DFT results

When WGeSi in No. 107 (at 6 GPa) is calculated with PET-OMat-S (machine-learned potential) (remark: without LO-TO splitting), the highest Γ-point phonon frequency is 365 1/cm.

We ran SevenNet-0 (machine-learned potential) on Hg6S5Se in No. 156 (remark: without LO-TO splitting) and found that its highest Γ-point phonon frequency is 258 1/cm.

We ran MACE-MPA-0 (machine-learned potential) on willemite-II Si3N4 in No. 220 (remark: without LO-TO splitting) and found that its highest Γ-point phonon frequency is 919 1/cm. Experimentally, Si3N4 (P63/m) has a highest zone-centre phonon of 1047 cm⁻¹ (Raman).

When Bi2Ag3AsSe6 in No. 164 is calculated with PET-MAD-S 1.6 (machine-learned potential) (remark: without LO-TO splitting), the highest Γ-point phonon frequency is 188 1/cm.

When ZnCdSeTe in No. 160 (biaxially strained by +1.2% in the (10-10) plane) is calculated with MACE-MPA-0 (machine-learned potential) (remark: without LO-TO splitting), the highest Γ-point phonon frequency is 157 1/cm.

We ran MACE-MPA-0+D3(BJ) (machine-learned potential) on AlB7As8 in No. 42 (remark: without LO-TO splitting) and found that its highest Γ-point phonon frequency is 739 1/cm.

We ran PET-OMat-S (machine-learned potential) on PtMg2 in No. 180 (remark: without LO-TO splitting) and found that its highest Γ-point phonon frequency is 296 1/cm.

We ran PET-MAD-S 1.6 (machine-learned potential) on HfGeO4 in No. 65 (remark: without LO-TO splitting) and found that its highest Γ-point phonon frequency is 827 1/cm.

We ran MACE-MPA-0 (machine-learned potential) on NbLiP3O10H in No. 5 (remark: without LO-TO splitting) and found that its highest Γ-point phonon frequency is 1272 1/cm.

We ran PBE+D3(BJ) on NiBr2 in No. 166 (+2.4% biaxial strain parallel to (0001), zero out-of-plane strain) (remark: without LO-TO splitting) and found that its highest Γ-point phonon frequency is 197 1/cm.

When Ga5P2As2Sb in No. 160 is calculated with GFN1-xTB (tight binding) (remark: without LO-TO splitting), the highest Γ-point phonon frequency is 334 1/cm.

When Zn4S3Se in No. 156 is calculated with DFT-PBEsol (remark: without LO-TO splitting), the highest Γ-point phonon frequency is 334 1/cm.

When SnCs2I6 in No. 225 (-1% strain applied along the [001] axis) is calculated with DFT-PBEsol (remark: without LO-TO splitting), the highest Γ-point phonon frequency is 158 1/cm.

We ran SevenNet-l3i5 (machine-learned potential) on Pd3Ni3Sn2 in Pmm2 (remark: without LO-TO splitting) and found that its highest Γ-point phonon frequency is 222 1/cm.

We ran DFT-PBE on zinc-blende GaSb in F-43m (on the lattice of GaBi) (remark: without LO-TO splitting) and found that its highest Γ-point phonon frequency is 183 1/cm. Experiment gives unstrained GaSb (zinc blende, F-43m) a highest zone-centre phonon of 225.6 cm⁻¹ (Raman scattering).

We ran DFT-PBEsol on a sheet of GeSe (+2.4% uniaxial strain along a shortest lattice vector) (remark: without LO-TO splitting) and found that its highest Γ-point phonon frequency is 242 1/cm.